Compound; Space group; System; Functional; Remark; Maximum zone-center phonon frequency (no LO-TO splitting) [1/cm]; expt.
CsCl-type RhIn; -; -; AM05; without LO-TO splitting; 181; -
wurtzite AlAs; P63mc; -; DFT (PBE); without LO-TO splitting; 349; AlAs (zinc blende, F-43m): highest zone-centre phonon = 363 cm⁻¹ (Raman)
α-SnO; P4/nmm; -; PBE+D3(BJ); without LO-TO splitting; 451; -
Mn2HF; P-4m2, tetragonal; -; MACE-MPA-0 (machine-learned potential); "doubtful: it relaxed to a cell whose proportions differ from the given one's by over 8%; without LO-TO splitting"; 913; -
ScB6N7; Fmm2, orthorhombic; -; PET-OMat-S+D3(BJ) (machine-learned potential); without LO-TO splitting; 1506; -
SnH; P42/mmc, tetragonal; -; PET-OMAD-S (machine-learned potential); "doubtful: it relaxed to a cell whose proportions differ from the given one's by over 8%; without LO-TO splitting"; 961; -
indium monotelluride; C2/m, monoclinic; -; SevenNet-0+D3(BJ) (machine-learned potential); "doubtful: it relaxed to a cell whose proportions differ from the given one's by over 8%; without LO-TO splitting"; 173; -
ordered Sc0.6In0.4N; R-3m, rhombohedral; -; PET-OMAD-S (machine-learned potential); without LO-TO splitting; 630; -
BiSbO4; Cmmm; +1.6% uniaxial strain along [010]; DFT (PBE); without LO-TO splitting; 662; unstrained BiSbO4 (C2/c): highest zone-centre phonon = 783 cm⁻¹ (powder, Raman)
Ga4PSb2As; Pm; -; DFT (PBEsol); without LO-TO splitting; 340; -
ScInN2; P4/mmm; +0.75% uniaxial strain along [001]; PET-OMat-S+D3(BJ) (machine-learned potential); without LO-TO splitting; 506; -
carbon; -; 2D sheet; PET-OMAD-S (machine-learned potential); without LO-TO splitting; 1575; -
Cd6S4TeSe; R3, rhombohedral; -; Stillinger-Weber (force field); without LO-TO splitting; 364; -
rhombohedral BaTiO3; R3m; -; DFT (PBEsol); without LO-TO splitting; 519; highest zone-centre phonon = 522 cm⁻¹ (single crystal, Raman scattering)
SrPbO3; Pm-3m; -; AM05; without LO-TO splitting; 640; -
ordered CuCl0.8Br0.2; I4/mmm, tetragonal; -; DFT (PBEsol); without LO-TO splitting; 223; -
wurtzite aluminum phosphide; P63mc, hexagonal; -; r2SCAN+D3(BJ); without LO-TO splitting; 445; -
WC-type chromium monocarbide; -; -3% biaxial strain in the (0001) plane; DFT (PBEsol); without LO-TO splitting; 650; -
ordered Zr0.5Hf0.5O2; P-4m2, tetragonal; at 3 GPa; DFT (PBE); without LO-TO splitting; 650; -
lead scandium antimonate; Amm2, orthorhombic; -; r2SCAN meta-GGA; without LO-TO splitting; 727; -
ordered Ge0.375Si0.625; Pmm2, orthorhombic; +3% biaxial strain in the (001) plane; GFN1-xTB (tight binding); without LO-TO splitting; 413; -
Ni4CuIn5; P4/m; -; SevenNet-0 (machine-learned potential); without LO-TO splitting; 191; -
AlCd2; I4/mmm; on the lattice of AlAu2; DFT (PBE); without LO-TO splitting; 255; -
BaTaPO2; P4/mmm; -; SevenNet-l3i5 (machine-learned potential); without LO-TO splitting; 374; -
ordered Zr0.5Ti0.5O2; I-4m2, tetragonal; -; r2SCAN meta-GGA; without LO-TO splitting; 662; Zr0.5Ti0.5O2 (zirconium titanate, Zr/Ti disordered, Pbcn): highest zone-centre phonon = 790 cm⁻¹ (powder, Raman spectroscopy)
Cs2CuYBr6; Fm-3m; -; DFT (PBEsol); without LO-TO splitting; 190; -
hcp copper; -; -; DFT (PBEsol); without LO-TO splitting; 260; -
Hf3ZrO8; P-42m; -; r2SCAN meta-GGA; without LO-TO splitting; 729; -
TiHfPb2O6; P4mm, tetragonal; -; MACE-MPA-0+D3(BJ) (machine-learned potential); without LO-TO splitting; 738; -
Sn2GeSe6; P-31m, trigonal; -1.2% biaxial strain in the (0001) plane; MACE-MPA-0+D3(BJ) (machine-learned potential); without LO-TO splitting; 212; -
ScCu2; I4/mmm; +1.6% biaxial strain in the (001) plane; DFT-LDA; without LO-TO splitting; 273; -
MoTi2TaCN3; P3m1, trigonal; -; SevenNet-l3i5 (machine-learned potential); without LO-TO splitting; 617; -